We ran PBEsol on L12 VRh3 (+1.5% strain along [111], no Poisson relaxation) (remark: without LO-TO splitting) and found that its highest phonon wavenumber at q = 0 (without LO–TO splitting) is 237 cm-1.

We ran r2SCAN on K2PbSnSb2 (P3m1) (remark: without LO-TO splitting) and found that its highest phonon wavenumber at q = 0 (without LO–TO splitting) is 171 cm-1.

When Cd2HgZnS4 (Pmm2) is calculated with PBEsol (remark: without LO-TO splitting), the highest phonon wavenumber at q = 0 (without LO–TO splitting) is 307 cm-1.

When LiCu3TiTe4 (P-43m) is calculated with HISS (remark: without LO-TO splitting), the highest phonon wavenumber at q = 0 (without LO–TO splitting) is 304 cm-1.

We ran r2SCAN on In3BP2Sb2 (Pmm2) (remark: without LO-TO splitting) and found that its highest phonon wavenumber at q = 0 (without LO–TO splitting) is 473 cm-1.

When Ni2ZnGe (P4/mmm) is calculated with HSE06 (remark: without LO-TO splitting), the highest phonon wavenumber at q = 0 (without LO–TO splitting) is 249 cm-1.

We ran HSE06 on Rh2O3(II)-type In2O3 (under biaxial strain of +1.5% in the (010) plane) (remark: without LO-TO splitting) and found that its highest phonon wavenumber at q = 0 (without LO–TO splitting) is 608 cm-1. As measured, unstrained In2O3 (cubic bixbyite, Ia-3) has a highest zone-centre phonon of 636.2 cm⁻¹ (single crystal, 10 K, Raman spectroscopy).

When V2In (I4/mmm) is calculated with PBEsol (remark: without LO-TO splitting), the highest phonon wavenumber at q = 0 (without LO–TO splitting) is 298 cm-1.

We ran PET-OMAD-S (machine-learned potential) on Ta2NbGa2 (P4/mbm) (remark: without LO-TO splitting) and found that its highest phonon wavenumber at q = 0 (without LO–TO splitting) is 303 cm-1.

We ran PET-OMAD-S (machine-learned potential) on ScCN2F (Cmcm) (remark: without LO-TO splitting) and found that its highest phonon wavenumber at q = 0 (without LO–TO splitting) is 2088 cm-1.

When Cu5Si (P-62m) (-3% [11-20] uniaxial strain) is calculated with PBEsol (remark: without LO-TO splitting), the highest phonon wavenumber at q = 0 (without LO–TO splitting) is 296 cm-1.

When cubic Laves phase TiCo2 is calculated with LDA (remark: without LO-TO splitting), the highest phonon wavenumber at q = 0 (without LO–TO splitting) is 408 cm-1.

We ran PBEsol on Ba3CuN2O (P4/mmm) (remark: without LO-TO splitting) and found that its highest phonon wavenumber at q = 0 (without LO–TO splitting) is 656 cm-1.

We ran r²SCAN+D4 on NaLiCdO2 (P3m1) (under biaxial strain of +1.5% in the (11-20) plane) (remark: without LO-TO splitting) and found that its highest phonon wavenumber at q = 0 (without LO–TO splitting) is 502 cm-1.

We ran LDA on Pt3Cd (Pm-3m) (under biaxial strain of +0.8% in the (001) plane) (remark: without LO-TO splitting) and found that its highest phonon wavenumber at q = 0 (without LO–TO splitting) is 204 cm-1.

We ran r2SCAN on Zr2Ag3 (I4/mmm) (remark: without LO-TO splitting) and found that its highest phonon wavenumber at q = 0 (without LO–TO splitting) is 175 cm-1.

When SrBiSe3 (C2/m) is calculated with PBEsol (remark: without LO-TO splitting), the highest phonon wavenumber at q = 0 (without LO–TO splitting) is 215 cm-1.

We ran r2SCAN on In5As4Sb (Imm2) (remark: without LO-TO splitting) and found that its highest phonon wavenumber at q = 0 (without LO–TO splitting) is 220 cm-1.

When ordered Mg0.5Zn0.5O (Pmmn) (at 4 GPa) is calculated with PBEsol (remark: without LO-TO splitting), the highest phonon wavenumber at q = 0 (without LO–TO splitting) is 541 cm-1.

We ran PET-MAD-S 1.6 (machine-learned potential) on BaHgGa2Al (I-4m2) (remark: without LO-TO splitting) and found that its highest phonon wavenumber at q = 0 (without LO–TO splitting) is 227 cm-1.

We ran r²SCAN+D3(BJ) on AlS (P63/mmc) (at 1.5 GPa) (remark: without LO-TO splitting) and found that its highest phonon wavenumber at q = 0 (without LO–TO splitting) is 515 cm-1.

When Ti3Nb3C4Si2 (P3m1) is calculated with PET-OMAD-S (machine-learned potential) (remark: without LO-TO splitting), the highest phonon wavenumber at q = 0 (without LO–TO splitting) is 644 cm-1.

We ran PBEsol on ScCu4ZnAl2 (P4/mmm) (remark: without LO-TO splitting) and found that its highest phonon wavenumber at q = 0 (without LO–TO splitting) is 320 cm-1.

We ran r2SCAN on ordered ZnS0.25Se0.25Te0.5 (P3m1) (remark: without LO-TO splitting) and found that its highest phonon wavenumber at q = 0 (without LO–TO splitting) is 310 cm-1.

We ran PBEsol on HfRhPdCu (Pmmm) (remark: without LO-TO splitting) and found that its highest phonon wavenumber at q = 0 (without LO–TO splitting) is 220 cm-1.

We ran PET-MAD-S 1.6 (machine-learned potential) on Hf4InPC2 (P-6m2) (remark: without LO-TO splitting) and found that its highest phonon wavenumber at q = 0 (without LO–TO splitting) is 550 cm-1.

We ran SevenNet-l3i5 (machine-learned potential) on ordered Zn0.5Hg0.5Te (P3m1) (under biaxial strain of +3% in the (11-20) plane) (remark: without LO-TO splitting) and found that its highest phonon wavenumber at q = 0 (without LO–TO splitting) is 153 cm-1.

We ran PET-OMat-S (machine-learned potential) on ordered Hf0.5Ti0.5Zn2Al (P-6m2) (remark: without LO-TO splitting) and found that its highest phonon wavenumber at q = 0 (without LO–TO splitting) is 301 cm-1.

When Ir5Pt3 (P4/mmm) is calculated with r2SCAN (remark: without LO-TO splitting), the highest phonon wavenumber at q = 0 (without LO–TO splitting) is 196 cm-1.

When Zr3Nb3Ir2 (R32) is calculated with MACE-MPA-0 (machine-learned potential) (remark: without LO-TO splitting), the highest phonon wavenumber at q = 0 (without LO–TO splitting) is 204 cm-1.

When L12 ZrRh3 (under biaxial strain of +2.4% in the (111) plane) is calculated with HSE06 (remark: without LO-TO splitting), the highest phonon wavenumber at q = 0 (without LO–TO splitting) is 215 cm-1.

When Mo3GeSi2 (P4/mmm) is calculated with PET-MAD-S 1.6 (machine-learned potential) (remark: without LO-TO splitting), the highest phonon wavenumber at q = 0 (without LO–TO splitting) is 303 cm-1.